Computed values

We ran PBE+D3(BJ) on W2SSe3 (space group P-3m1) and found that its atomic volume is 19.2 Å³ per atom.
When Ge5SiP6 (space group Cm) is calculated with LDA, the calculated lowest direct bandgap is 0.393 eV.
We ran r²SCAN+D3(BJ) on Ca2P (space group R-3m) and found that its density of electronic states g(E) within roughly 0.2 eV on either side of the Fermi level is 0.508 states/eV per atom and its average electron speed at the Fermi level is 3.522 10⁵ m/s.
When TlNbC2 (space group P63mc) is calculated with PBEsol (remark: doubtful: the gap is so narrow that the bands may be inverted), the directionally averaged hole effective mass (harmonic mean) is 0.679 m_0.
We ran CHGNet 0.3.0 (machine-learned potential) on TaMn2 (space group P63/mmc) (+1.6% biaxial strain in the (0001) plane) (remark: without LO-TO splitting) and found that its highest-frequency Γ mode without LO–TO splitting is 184 cm^-1.
We ran LDA on TaMoSe4 (space group P-6m2) (remark: doubtful: it includes the strain energy of another functional's geometry) and found that its ΔE_f is -0.73 eV per atom.
We ran HSE06@PBE on GeF2 (space group P212121) (+1% biaxial strain in the (100) plane, other dimensions held) and found that its calculated lowest direct bandgap is 5.581 eV.
We ran SevenNet-l3i5 (machine-learned potential) on SnSi2CGe2 (space group Imm2) and found that its atomic volume is 19.6 Å³ per atom.
When CrSn2 (space group P6422) is calculated with MACE-MPA-0 (machine-learned potential) (remark: not the ground state), the atomic volume is 22.0 Å³ per atom. Experiment gives CrSn2 (Fddd) a volume of 19.68 Å³/atom (diffraction).
When Ca2TiSbO6 (space group P4/mmm) is calculated with LAK, the density of electronic states g(E) within roughly 0.2 eV on either side of the Fermi level is 0.118 states/eV per atom.
When Li6SbBi (space group P-6m2) is calculated with PET-MAD-S 1.6 (machine-learned potential), the atomic volume is 20.3 Å³ per atom.
We ran r2SCAN on ScGe2GaTe5 (space group P3m1) (+2% (0001) biaxial strain) and found that its density of electronic states g(E) within roughly 0.2 eV on either side of the Fermi level is 0.367 states/eV per atom.
We ran HSE06@PBE on a 2D slab of Sn2PtS2Se4 (+1.6% equibiaxial in-plane strain) and found that its electron affinity χ is 4.51 eV.
We ran MACE-MPA-0 (machine-learned potential) on Hf3TiO8 (space group P2/m) (+1% (100) biaxial strain) and found that its atomic volume is 12.3 Å³ per atom.
We ran PBEsol on YSc2In2N5 (space group R3m) and found that its directionally averaged hole effective mass (harmonic mean) is 0.407 m_0.
When MgAg2SiTe4 (space group I-4) is calculated with SevenNet-0 (machine-learned potential), the atomic volume is 32.1 Å³ per atom.
We ran r2SCAN on SiGe7 (space group Pmm2) and found that its atomic volume is 22.4 Å³ per atom.
When YAlN2 (space group P4/mmm) is calculated with PET-MAD-S 1.6 (machine-learned potential), the softest optical mode frequency at q = 0 (negative if unstable) is -325.9 cm^-1.
We ran PBE+D3(BJ) on Janus SnSSe (+1% (0001) biaxial strain) and found that its atomic volume is 24.3 Å³ per atom.
We ran LDA on LiAgIn2Se4 (space group I-4) and found that its atomic volume is 25.5 Å³ per atom.
When WSbF (space group P-6m2) (at p = 1 GPa) is calculated with LDA, the density of electronic states g(E) within roughly 0.2 eV on either side of the Fermi level is 1.072 states/eV per atom.
We ran r2SCAN on ZrSiC2 (space group P4/mmm) and found that its density of electronic states g(E) within roughly 0.2 eV on either side of the Fermi level is 0.187 states/eV per atom and its average electron speed at the Fermi level is 7.247 10⁵ m/s.
When Ga2TeSe (space group P-3m1) is calculated with PBE+D3(BJ), the directionally averaged hole effective mass (harmonic mean) is 0.134 m_0, the Hill shear modulus is 18.18 GPa, the Young's modulus E in the Hill approximation is 45.17 GPa, the elastic tensor component C11 is 80.63 GPa and the elastic tensor component C12 is 21.27 GPa.
We ran LDA on CdPbSe2 (space group P4/mmm) and found that its incompressibility is 65 GPa.